orthorhombic Sc7Au2Te2 in Imm2, no. 44 / r2SCAN meta-GGA / volume 23 Å³/atom
orthorhombic Nd3BiTe2 in Cmmm, no. 65 / r²SCAN+rVV10 / volume 32 Å³/atom
monoclinic HgThN in P21/m, no. 11 / r2SCAN meta-GGA / volume 22 Å³/atom
orthorhombic WIr2Zn in Pmm2, no. 25 / r2SCAN meta-GGA / volume 14 Å³/atom
Ta6Co16Ge7 in Fm-3m / r2SCAN meta-GGA / volume 13 Å³/atom
tetragonal In5Bi3 in I4/mcm, no. 140 / DFT-LDA / volume 27 Å³/atom
trigonal Ba3CeCr2O9 in P-3m1, no. 164 / r2SCAN meta-GGA / volume 14 Å³/atom
monoclinic Na3WN3 in Cc, no. 9 / r²SCAN+rVV10 / volume 15 Å³/atom; vs experiment: volume 15.37 Å³/atom (293 K, diffraction)
cubic Pd7Cu in Fm-3m, no. 225 / r2SCAN meta-GGA / volume 15 Å³/atom
tetragonal La2MgCu2 in P4/mbm, no. 127 / r²SCAN+rVV10 / volume 24 Å³/atom; vs experiment: volume 24.86 Å³/atom (diffraction)
tetragonal BaMg6Zn2 in P4/mmm, no. 123 / r2SCAN meta-GGA / volume 24 Å³/atom
monoclinic Mg2ZnS3 in Cc, no. 9 / r²SCAN+rVV10 / volume 21 Å³/atom
hexagonal LiHoGe in P-62m, no. 189 / r2SCAN meta-GGA / volume 20 Å³/atom
MoZn7 in Fm-3m / revTPSS / volume 14 Å³/atom
orthorhombic Ca3Ni14Si in Cmmm, no. 65 / r2SCAN meta-GGA / volume 13 Å³/atom
monoclinic Na3ZrTaSi3O12 in Cc, no. 9 / r2SCAN meta-GGA / volume 13 Å³/atom